Computed values

compound; symmetry; system; observed; method; remark; result
SrZrCu4Si4; P4mm; on the lattice of SrZrPd4Si4; -; DFT (PBE); -; "mean nearest-neighbor separation 2.552 Å; average distance from the Cu site to its first coordination shell 2.449 Å"
NbTi2VSi4; Pmmm; -; -; DFT (PBE); -; E_form -0.43 eV per atom
Mo-Pt-Ni compound MoPtNi; Imm2; -; -; DFT (PBE); -; "average DOS within approximately ±0.2 eV of the Fermi level 0.671 states/eV per atom; mean Fermi velocity ⟨vF⟩ 4.241 10⁵ m/s"
Pb2MnCdO4; P4/mmm; -; -; PET-OMat-S (machine-learned potential); doubtful: it relaxed to a cell whose proportions differ from the given one's by over 8%; mean atomic volume 17.0 Å³ per atom
HfZr2TiO8; Pm; -; -; DFT (PBEsol); doubtful; conduction-band effective mass 2.92 m₀
NbMnB4 (niobium manganese boride); Pmmm; -; -; DFT (PBEsol); -; mean atomic volume 8.4 Å³ per atom
3R-InSe; -; -; -; PBE+D3(BJ); -; mean atomic volume 29.3 Å³ per atom
Mn2NiGaN; P4/mmm; +5.4% shear strain between [001] and [100]; -; r2SCAN meta-GGA; -; calculated E_gap 0.00 eV
MgTe; Fm-3m; -; MgTe (F-43m): band gap 3.6 eV; GW (G0W0 from PBE); -; calculated Eg^dir 3.183 eV
PbAl2ZrO6 (lead aluminum zirconium oxide); Imm2; -; -; SevenNet-0 (machine-learned potential); -; E_form -2.60 eV per atom
HfPtSe4 (hafnium platinum selenide); C2/m; -; -; DFT-LDA; -; average DOS within approximately ±0.2 eV of the Fermi level 0.139 states/eV per atom
Ca-Sn-Pb compound CaSn2Pb; P4/mmm; cell parameters taken from LaSn2Pb; -; DFT (PBE); doubtful; "average DOS within approximately ±0.2 eV of the Fermi level 0.367 states/eV per atom; mean Fermi velocity ⟨vF⟩ 5.503 10⁵ m/s"
YLuAl2O6; P-3m1; -3.6% biaxial strain in the (0001) plane, other dimensions held; -; optB88-vdW; -; calculated E_gap 4.21 eV
ordered ZnS0.375Se0.375Te0.25; P3m1; -; -; r2SCAN+D3(BJ)-ATM; -; conduction-band effective mass 0.16 m₀
chalcopyrite ZnGeAs2; -; -; transverse speed of sound 2.73 km/s, Debye temperature 263 K (from elastic constants); r2SCAN meta-GGA; -; "elastic constant C33 111.7 GPa; elastic constant C44 57.83 GPa; Poisson's ratio (Hill) 0.241; longitudinal wave velocity of the polycrystalline aggregate 4.957 km/s; polycrystalline transverse sound velocity 2.897 km/s; Debye characteristic temperature from elastic data 339.0 K"
SnPBr; P3m1; -; -; r2SCAN+rVV10; -; mean atomic volume 26.9 Å³ per atom
HfWTi2O8 (hafnium tungsten titanium oxide); Imm2; -0.8% [010] uniaxial strain; -; r2SCAN meta-GGA; -; "maximum local spin moment 1.134 μB; strain-induced change in total energy 0.881 meV/atom; uniaxial stress (tension positive) -2.909 GPa"
C1 K1 O2; Pbam; -; -; DFT (PBEsol); -; calculated Eg^dir 2.712 eV
ordered Ga0.5In0.5As0.5Sb0.5; R3m; -; -; AM05; -; E_form -0.18 eV per atom
zincblende TiC; F-43m; -; TiC (Fm-3m): volume 10.13 Å³/atom (diffraction); DFT (PBE); -; mean atomic volume 13.2 Å³ per atom
orthorhombic ZnGeN2; Pna21; +1.5% uniaxial strain along [010]; unstrained ZnGeN2 (Pna21): volume 11.40 Å³/atom (diffraction); DFT (PBE); -; mean atomic volume 11.8 Å³ per atom
Bi1 S3 Sb1; R3m; +1.5% [1-100] uniaxial strain; -; vdW-DF-cx; -; calculated Eg^dir 0.205 eV
ordered Sn0.1Si0.9; I-4; cell parameters taken from GeSi9; -; r2SCAN meta-GGA; without LO-TO splitting; highest-frequency Γ mode without LO–TO splitting 531 cm^-1
Sr7Ni2MnO12; C2; -; -; r2SCAN meta-GGA; -; net spin moment 0.23 μB per atom
Fe-Co-Ni compound Fe2Co3Ni3; P4mm; ε_biax = -3% in the (001) plane; -; DFT (PBEsol); -; "average DOS within approximately ±0.2 eV of the Fermi level 0.871 states/eV per atom; spin polarization ratio near the Fermi energy -46.89 %; maximum local spin moment 2.647 μB; strain-induced change in total energy 17.67 meV/atom; half-trace of the in-plane stress tensor (compression negative) -8.817 GPa"
ordered FeAs0.5Sb0.5; Amm2; -; -; PET-OMat-S (machine-learned potential); -; E_form -0.04 eV per atom
Hf2ZrTaO8; Pmm2; -; -; DFT (PBE); doubtful; average DOS within approximately ±0.4 eV of the Fermi level 0.295 states/eV per atom
ordered Hf0.5Zr0.5N; P4/nmm; cell parameters taken from HfTiN2; -; DFT-LDA; -; average DOS within approximately ±0.2 eV of the Fermi level 0.276 states/eV per atom
Ta2AlC MAX phase; P63/mmc; -; -; WC; doubtful: it includes the strain energy of another functional's geometry; E_form -0.58 eV per atom
Nb3V3S8 (niobium vanadium sulfide); Pm; ε_biax = +2.4% in the (100) plane; -; DFT (PBEsol); -; "average DOS within approximately ±0.4 eV of the Fermi level 0.520 states/eV per atom; strain-induced change in total energy 10.96 meV/atom; half-trace of the in-plane stress tensor (compression negative) 4.152 GPa"
FeB (iron boride); Cmcm; -; FeB (Pnma): ordered moment 1.1 μB (for Fe, 4 K, magnetisation); DFT (PBE); -; "average DOS within approximately ±0.2 eV of the Fermi level 0.783 states/eV per atom; mean Fermi velocity ⟨vF⟩ 2.675 10⁵ m/s; spin polarization ratio near the Fermi energy -47.30 %; maximum local spin moment 1.323 μB"
Bi2S3; -; sheet; -; DFT (PBE); -; "a-axis lattice constant 4.052 Å; mean nearest-neighbor separation 2.797 Å; thickness t measured between outermost atomic centres 6.635 Å; smallest first-neighbour distance of bismuth 2.746 Å; maximum first-shell Bi–neighbour separation r_max 3.001 Å"